r2SCAN gives Pt2SnSi2 (P63/mmc) a G of 50 GPa and a Young's modulus of 136 GPa.
HSE06 gives orthorhombic perovskite NGO a cell volume per atom of 12 Å^3/atom. In the lab, NdGaO3 (Pnma) shows a volume of 11.44 Å³/atom (diffraction).
r2SCAN gives the (0001) surface of ScInS2 (P63/mmc) a surface energy σ of 0.1 J/m^2.
derived from HSE06, and from the study of self-trapping (r2SCAN+rVV10, with the carrier's self-interaction removed), with any spin-orbit correction predicts that Ba3SbI3 (I4132) has a computed conduction band minimum relative to the small hole polaron level, with any spin-orbit correction to Eg of 1.18 eV.
r2SCAN+U gives YFeGe2O7 (C2/m) a site magnetic moment (max.) of 4.01 μB, a μ_0M_s of 0.00 T and an energy change from FM to the most stable non-FM ordering of -18 meV per magnetic atom.
r2SCAN predicts that CaRuO4 (P-1) has an E_f of -1.8 eV atom⁻¹.
HSE06 predicts that K2(NO2)(NO3) (P-1) has a computed Eg^dir of 4.42 eV.
G0W0@r2SCAN, with the vacuum from r2SCAN predicts that the (010) surface of CaNb2O4 (Pbcm) has a one-shot GW electron affinity at the most stable facet of 0.42 eV and an ionisation energy of the most stable surface (G₀W₀) of 2.51 eV.
r2SCAN predicts that Sr3GdRhO6 (R-3c) has a bulk modulus B of 117 GPa.
a hydrogen-like model (on r2SCAN+rVV10's band mass) gives Ag in an interstitial position in SnGeTe2 (Pm) (remark: a hydrogen-like estimate) a donor level below the CBM (DD-RSH-CAM) of 0.00 eV and a DD-RSH-CAM energy separation between the deepest defect level and the nearer of the VBM and CBM of 0.00 eV.
the study of a defect (r2SCAN, along one configuration coordinate) gives Ge-site Cr in chalcopyrite-type ZGP a defect emission linewidth (FWHM) at T = 300 K of 0.24 eV and a HR factor of the defect of 6.4.
r2SCAN predicts that the Ta4WGeB2 (001) surface (I4/mcm) has an adsorption energy of the undissociated H2O molecule with the r²SCAN meta-GGA of -0.98 eV.
r2SCAN gives YRh36Sn23 (R3) a density ρ of 10.08 g cm⁻³, a cohesive energy per atom of 4.94 eV atom⁻¹ and a DOS(EF) of 0.308 per eV per atom.
PBEsol predicts that the Nb3B2 (210) surface (P4/mbm) has a vacuum work function of 4.5 eV. In the lab, Nb3B2 (P4/mbm) shows a work function of 3.3 eV (thermionic emission).
PBEsol predicts that the (1-11) surface of Ni7PdSi8 (P-1) (no spin) has a surface energy σ of 1.8 J/m^2.
r2SCAN+rVV10 gives the Ga2AlN3 (110) surface (Cmc21) a surface energy σ of 2.3 J/m^2.
r2SCAN+rVV10 gives γ-Sr2GeSe4 a flatness of the Wulff polyhedron of 1.06 and a mean surface energy of the equilibrium morphology of 0.52 J/m^2.
r2SCAN+rVV10 gives the Zn2GaPN4 (102) surface (I-4) an E_vac − E_CBM (semilocal DFT) of 3.42 eV and an ionisation energy I at the semilocal level of 6.30 eV.
r2SCAN predicts that the (1-10) surface of Zn16Ge15SiAs8P24 (P1) has a surface energy σ of 0.9 J/m^2.
r2SCAN gives the TiV4W (010) surface (C2/m) a surface energy σ of 2.5 J/m^2.
r2SCAN predicts that LiMgAlSe3 (Cm) has a density ρ of 3.38 g cm⁻³, an energy relative to competing phases of 25 meV atom⁻¹ and a cohesive energy per atom of 3.73 eV atom⁻¹.
r2SCAN gives BaAg3In3 (Pmmn) a G of 22 GPa and a Young's modulus of 57 GPa.
r2SCAN predicts that Ba24MnSn7O40 (I-4) has a bulk modulus B of 47 GPa.
r2SCANh gives VSbO5 (C2/c) a computed Eg^dir of 3.32 eV, a bandgap calculated with spin–orbit coupling (SOC) of 3.32 eV, a density ρ of 4.20 g cm⁻³ and an energy relative to competing phases of -29 meV atom⁻¹.
r2SCAN gives Mn4Co3 (R-3) a G of 104 GPa and a Young's modulus of 259 GPa.
r2SCAN predicts that the Ti4MoCo (131) surface (Cmmm) (slab: large) has a nitrogen adsorption energy calculated with the r²SCAN functional of -3.04 eV.
OFR2 gives W5N6 (P63/mcm) a magnetization M of 0.0 μB/atom.
r2SCAN predicts that LaPtSi (P213) has a bulk modulus B of 113 GPa.
r2SCAN gives Ti2Be2Ga (P4/mbm) a G of 110 GPa and a Young's modulus of 258 GPa.
r2SCANh gives AgGaSeS (Cc) a computed E_gap of 1.8 eV. Experimentally, AgGaSeS (alloy, I-42d) has a band gap of 2.33 eV (nanostructure, UV-vis absorption edge extrapolation).
r2SCAN+rVV10 predicts that Cu2MgIn2S5 (C2221) has an E_f of -0.8 eV atom⁻¹.
r2SCAN+rVV10 gives LuBi(BO3)2 (R-3) a computed E_gap of 4.4 eV.